{"formula": "CaF4Zn", "sg": "Cmc21", "xc": "r2SCAN", "cell volume per atom [Å³ per atom]": 12.8, "measured": "CaF4Zn (I41/a): volume = 13.00 Å³/atom (diffraction)"}
{"formula": "FeNPt2", "sg": "P4/nmm", "xc": "r2SCAN", "formation energy [eV/atom]": 0.13}
{"formula": "RbB6", "sg": "Pm-3m", "xc": "r2SCAN", "cell volume per atom [Å³ per atom]": 11.1}
{"formula": "Ti2Sn", "sg": "P63/mmc", "xc": "r2SCAN", "theoretical band gap Eg [eV]": 0.00}
{"formula": "AlCuHg2S4(102) surface", "sg": "I-4", "xc": "r2SCAN", "E_surf [J m⁻²]": 0.44}
{"formula": "half-Heusler BiHfIr", "xc": "r²SCAN+rVV10", "shear modulus [GPa]": 64, "E [GPa]": 169}
{"formula": "Al2S4Sr", "sg": "Cccm", "xc": "HSE06", "theoretical lowest direct bandgap [eV]": 5.02}
{"formula": "BrH4P", "sg": "P4/nmm", "xc": "r²SCAN+rVV10", "mass density [g/cm³]": 2.50, "ΔE vs. competing phases [meV atom⁻¹]": -123, "cohesive energy per atom [eV/atom]": 2.62, "measured": "density = 2.37 g/cm³ (tetragonal, powder, X-ray density)"}
{"formula": "IrRbS2", "sg": "R-3m", "xc": "r2SCAN", "total magnetic moment per atom [Bohr magnetons per atom]": 0.00}
{"formula": "CGaHf3", "sg": "Cmcm", "xc": "r2SCAN", "cell volume per atom [Å³ per atom]": 16.9}
{"formula": "GaNiY", "sg": "Pnma", "xc": "r2SCAN", "cell volume per atom [Å³ per atom]": 17.8}
{"formula": "LaRhAl", "sg": "Pnma", "xc": "r2SCAN", "formation energy [eV/atom]": -0.86}
{"formula": "Li2CdGeS4", "sg": "I-4", "case": "(211) surface", "xc": "r2SCAN", "E_surf [J m⁻²]": 0.59}
{"formula": "orthorhombic CaCl2(100) surface", "sg": "Pnnm", "xc": "r2SCAN", "remark": "perhaps lowered by a distortion", "E_surf [J m⁻²]": 0.31}
{"formula": "cementite-type CCo3(001) surface", "xc": "r2SCAN", "E_surf [J m⁻²]": 2.23}
{"formula": "CuF6Ta", "sg": "R-3", "xc": "r²SCAN+rVV10", "total magnetic moment per atom [Bohr magnetons per atom]": 0.00}